Simulation summary

| formula | symmetry | system | theory | remark | result | experimental value |
|---|---|---|---|---|---|---|
| CuIrMgSc | F-43m | - | DFT (r2SCAN) | - | density of states within about 0.2 eV of the Fermi energy 0.506 states/eV per atom; average v_F 5.378 10⁵ m/s; direction-averaged Drude plasma frequency 5.501 eV; ⟨ρλ⟩ (orientational average) 10.74 10⁻¹⁶ Ω m² | - |
| HfPd2TiW2 | Imm2 | uniaxial strain ∥ [010]: +2.25% | PET-OMat-S (machine-learned potential) | without LO-TO splitting | ω_max(Γ) 273 cm⁻¹ | - |
| Cd2MgS2Te | P3m1 | - | AM05 | - | cell volume per atom 27.4 Å³ per atom | - |
| CdHg3Rh2 | Cmmm | uniaxial strain ∥ [010]: -1.5% | SCAN | - | density of states within about 0.2 eV of the Fermi energy 0.360 states/eV per atom | - |
| AgInSn2 | P4/mmm | under +6.75% shear between [100] and [001] | hybrid DFT (HSE06) | - | calculated band gap 0.00 eV | - |
| tetragonal BaO3Ti | - | -2.4% (110) biaxial strain | SOGGA | - | cell volume per atom 12.1 Å³ per atom | unstrained BaO3Ti (P4mm): volume 12.86 Å³/atom (diffraction) |
| half-Heusler BiRhTi | - | - | PET-OMAD-S (machine-learned potential) | - | cell volume per atom 19.8 Å³ per atom | - |
| HfTiZn2 | P4mm | on the lattice of HfTiAg2 | PET-MAD-S 1.6 (machine-learned potential) | - | min. optical phonon freq. at Γ (imag. as negative) 116.9 cm⁻¹ | - |
| AgS2Y | P-421m | - | DFT (PBEsol) | - | calculated band gap 1.22 eV | - |
| CrRbS2 | R3m | -2% (10-10) biaxial strain | DFT (PBEsol) | - | min. optical phonon freq. at Γ (imag. as negative) 92.72 cm⁻¹ | - |
| K2PtSe2 | Cmc21 | - | DFT (r2SCAN) | - | total (electronic + ionic) dielectric constant 8.7 | - |
| AsBa4BiMg2Sb2 | Pm | - | DFT (r2SCAN) | - | cell volume per atom 37.2 Å³ per atom | - |
| NaSr2Nb3O10 | P4/mmm | - | DFT (r2SCAN) | - | min. optical phonon freq. at Γ (imag. as negative) -115.5 cm⁻¹; mean electronic dielectric constant ε_∞ 4.113; isotropically averaged refractive index n(λ → ∞) 2.028; birefringence Δn (n_e − n_o) -0.195 | - |
| C2CsF2O6Rb5 | Pm | - | r2SCAN+D3(BJ)-ATM | - | effective mass of electrons 0.55 mₑ | - |
| BrIMg4N2 | R-3m | - | PET-MAD-S 1.6 (machine-learned potential) | - | cell volume per atom 16.4 Å³ per atom | - |
| Cd3Te4Zn | P-4m2 | - | DD-RSH-CAM | - | calculated band gap 1.87 eV | - |
| AlP | P42/mnm | +3% uniaxial strain along [001], other dimensions held | hybrid DFT (HSE06) | - | calculated band gap 2.23 eV | unstrained AlP (phase not stated): band gap 2.5 eV (indirect, at low temperature) |
| HfNi2Si2 | I4/mmm | at 5 gigapascals | DFT (r2SCAN) | - | lattice parameter a 3.688 Å; c lattice constant 9.568 Å; density 8.985 g cm⁻³; mean NN distance 2.353 Å; distance from hafnium to the closest atom in its first coordination shell 2.846 Å; longest center-to-vertex distance in the Hf coordination polyhedron 3.020 Å | - |
| Br2HfS2 | P-1 | - | PET-MAD-S 1.6+D3(BJ) (machine-learned potential) | - | cell volume per atom 25.8 Å³ per atom | - |
| AuCaSiZn2 | I4mm | - | DFT (PBEsol) | - | ΔE_f -0.47 eV per atom | - |
| IrMgRhTi | F-43m | - | BEEF-vdW | without LO-TO splitting | ω_max(Γ) 332 cm⁻¹ | - |
| BeCd4Se5 | I-4 | - | DFT (PBEsol) | - | effective mass of electrons 0.09 mₑ | - |
| Cu2GeMgSe2Te2 | Fmm2 | - | DFT (r2SCAN) | - | average distance from Te to its 4 nearest neighbors 2.626 Å | - |
| BrH2I3Tl2 | Fmm2 | +1% (001) biaxial strain | LAK | - | calculated E_g^dir 2.773 eV | - |